DFT results

According to BEEF-vdW, monoclinic Mo1 O4 S4 W3 in #6 (uniaxial strain ε = -2% along [100]) has a calculated band gap of 1.0 eV.
According to GGA-PBEsol, rhombohedral Cr1 F6 Sr1 in #166 has a volume of 12 Å³/atom. In the lab, it shows a volume of 12.52 Å³/atom (diffraction).
According to HSE, tetragonal Nb1 Si1 Ti1 in #139 (remark: without LO-TO splitting) has a top optical phonon of 418 cm-1.
According to optB88-vdW, tetragonal As1 Cu1 V1 in #129 has a density of states within about 0.4 eV of the Fermi level of 0.604 states/eV per atom.
At the GGA-PBEsol level, orthorhombic Ba2 Ca1 F6 in #71 (at the lattice parameters of Ba2PbF6) shows a lowest optical phonon at the zone centre (negative if imaginary) of -41.43 cm⁻¹, a mean electronic relative permittivity of 2.343 and a long-wavelength refractive index (mean over directions) of 1.531.
At the r²SCAN+D3(BJ)-ATM level, cubic F4 K3 Tl1 in #221 shows an energy of formation of -2.7 eV/atom.
According to GGA-PBEsol, orthorhombic Au1 Si1 in #71 (at the lattice parameters of CuSi) (remark: without LO-TO splitting) has a top optical phonon of 612 cm-1.
At the LDA level, tetragonal stannic sulfide in #137 shows a volume of 24 Å³/atom.
According to PET-OMat-S (machine-learned potential), monoclinic La1 O6 Y3 in #8 has a volume of 15 Å³/atom.
At the r²SCAN+D3(BJ) level, MgZn7O8 in P3m1 shows a calculated smallest direct gap of 1.542 eV.
At the r²SCAN+SOC level, tetragonal Bi1 Hf1 Zn1 in #129 shows a density of states within about 0.2 eV of the Fermi level of 0.427 states/eV per atom.
At the MACE-MPA-0 (machine-learned potential) level, tetragonal Ca1 Eu1 Mg2 Sr2 in #139 (remark: not the ground state) shows a lowest optical phonon at the zone centre (negative if imaginary) of 47.97 cm⁻¹.